Within AM05+SOC, Cr1 Mo2 N1 Ni1 (P4/mmm, no. 123) (using the Mo₂CrPtN cell parameters) is found to have a total magnetic moment per atom of 0.10 μ_B/atom.
Within DFT (LDA), ReO3-type FeF₃ (Pm3̄m, no. 221) (up-up-down-down spin configuration) is found to have an electronic density of states near the Fermi level (within about 0.4 eV) of 0.527 states/eV per atom, a largest single-site spin moment (m_max) of 3.297 μ_B and a total energy with respect to the ferromagnetically initialised state of 3.274 meV per Fe atom. When FeF3 (pyrochlore, Fd-3m) is measured, the ordered moment is 3.32 μB (for Fe, neutron diffraction).
Within PBEsol+DMFT, Ru6CoRh (Pm-3) is found to have a calculated VBM–CBM gap of 0.00 eV.
C1 P2 S3 Y6 (C2/m, no. 12) was studied in DFT-r2SCAN, where its formation energy per atom equals -1.96 eV atom⁻¹.
Within r2SCAN+rVV10, C10H8As3O6Nb (C2) is found to have a cell volume per atom of 13.3 A^3/atom.
Ga2 S3 (I4₁md, no. 109) (ε_[001] = +2%, uniaxial) was studied in PET-OMat-S+D3(BJ) (machine-learned potential), where its elastic strain energy equals 1.338 meV per atom and its uniaxial stress (+ tensile, − compressive) equals 0.901 GPa.
Mg4 Pd3 Zn1 (R3̄m, no. 166) was studied in PET-OMat-S (machine-learned potential), where its second-order elastic constant C44 equals 24.61 GPa, its ν_VRH equals 0.354, its longitudinal wave speed cL in a polycrystal equals 4.383 km/s, its transverse wave speed cT in a polycrystalline solid equals 2.085 km/s and its elastic Debye temperature θD equals 274.1 K.
Within PET-OMat-S (machine-learned potential), Co6 Mo1 Pt1 (P4/mmm, no. 123) (remark: without LO-TO splitting) is found to have a top zone-centre optical mode of 227 1/cm.
C2 Lu2 N4 O1 (C2/c, no. 15) ((001) in-plane biaxial strain of -0.5%) was studied in DFT-HSE06, where its maximum first-shell N–neighbour separation r_max equals 1.227 Å and its (001) out-of-plane strain equals 0.350 %.
Au9 Cu2 Mn1 (P4/mmm, no. 123) was studied in DFT-PBEsol, where its electronic density of states near the Fermi level (within about 0.4 eV) equals 0.373 states/eV per atom, its near-EF spin polarization equals -28.14 % and its largest single-site spin moment (m_max) equals 4.027 μ_B.
Within DFT-HSE06, B1 Co2 (I4/mcm, no. 140) (ε_[110] = +1%, uniaxial) (remark: doubtful) is found to have a cell volume per atom of 8.7 A^3/atom. In the lab, unstrained B1 Co2 (I4/mcm) shows a volume of 8.85 Å³/atom (diffraction).
Within TASK, beta-NaFeO2-type MgSiN₂ (ε_[001] = +0.8%, uniaxial) is found to have a directional harmonic mean hole mass ⟨1/mh*⟩⁻¹ of 1.438 mₑ.
H6 Ir1 La1 (R3̄m, no. 166) was studied in TM, where its formation energy per atom equals -0.53 eV atom⁻¹.
Al2 La1 O6 Sc1 (P3̄m1, no. 164) (ε_[112̄0] = +1%, uniaxial) was studied in G0W0+BSE, where its spectral reflectance at 589 nm equals 11.94 % and its index of refraction at 589 nm equals 2.056.
Si2 W1 (Pnma, no. 62) ((001) in-plane biaxial strain of +1.6%) was studied in DFT-r2SCAN, where its lattice parameter a equals 6.167 Å, its cell parameter along the b axis equals 3.394 Å, its c-axis lattice parameter equals 8.301 Å, its crystal density equals 9.176 g cm⁻³, its mean nearest-neighbour distance equals 2.517 Å and its minimum first-shell distance around Si equals 2.431 Å. Measurements on unstrained Si2 W1 (tetragonal, I4/mmm) find a density of 9.87 g/cm³ (theoretical density).
Ca2Sr2SiGe (P-4m2) (at 1.5 GPa) was studied in DFT-PBEsol, where its cell volume per atom equals 31.6 A^3/atom.
Within DFT-HSE06, Ga1 N1 Nb3 (Cmcm, no. 63) is found to have a calculated VBM–CBM gap of 0.00 eV.
Mo2NiPt (Pmm2) (at 4 GPa) was studied in SevenNet-0 (machine-learned potential), where its cell volume per atom equals 14.3 A^3/atom.
Mg1 Mn1 Si1 (P4/nmm, no. 129) was studied in PBEsol+SOC, where its total magnetic moment per atom equals 0.63 μ_B/atom.
At6 Rb2 Te1 (I4/m, no. 87) was studied in DFT-HSE06, where its formation energy per atom equals -1.08 eV atom⁻¹.
Cu2 Mg1 Sn1 Te4 (I4̄2m, no. 121) was studied in TM, where its cell volume per atom equals 29.2 A^3/atom.
Within DFT-PBEsol, O6 Ta2 Zn1 (C2, no. 5) ((001) in-plane biaxial strain of +2.4%) is found to have a directional harmonic mean hole mass ⟨1/mh*⟩⁻¹ of 1.905 mₑ, an elastic strain energy of 11.00 meV per atom and a half-trace of the in-plane stress tensor (compression negative) of 6.152 GPa.
Al1 Co1 Cu10 (P6̄2m, no. 189) was studied in DFT-PBEsol, where its cell volume per atom equals 11.5 A^3/atom.
Within evGW0@r2SCAN, ordered Cs₀.₅Rb₀.₅O (C2/c, no. 15) is found to have a calculated VBM–CBM gap of 4.01 eV.
Within DFT-HSE06, Al4 La1 O9 Sc1 (Cm, no. 8) is found to have a calculated VBM–CBM gap of 3.54 eV.
Within DFT-PBEsol, Au3 Co2 Cu5 Fe2 (Cm, no. 8) is found to have a cell volume per atom of 12.8 A^3/atom.
Co2 Ni2 Ru1 Si10 (R3m, no. 160) ((0001) in-plane biaxial strain of -2.4%) was studied in DFT-r2SCAN, where its cell volume per atom equals 12.7 A^3/atom.
Ag1 Cl3 Na2 (P3̄m1, no. 164) was studied in DFT-HSE06, where its average electron effective mass equals 0.40 mₑ.
Nb3 S8 V1 (P6̄m2, no. 187) was studied in rVV10, where its cell volume per atom equals 19.4 A^3/atom.
Within HSE03, BaCdCu2P2 (P-3m1) (on the lattice of BaMgCu2P2) is found to have a calculated VBM–CBM gap of 0.00 eV.
Within SG4, LiAg2TaSe4 (I-4) (-3% uniaxial strain along [100]) (remark: doubtful) is found to have an average electron effective mass of 0.75 mₑ.
Within DFT-PBEsol, Br2 Cl1 Tl3 (P3̄m1, no. 164) is found to have a lowest q = 0 optical phonon frequency ν_opt (minus sign if imaginary) of 30.18 1/cm, an average high-frequency dielectric constant of 5.146 and a directionally averaged long-wavelength refractive index of 2.268.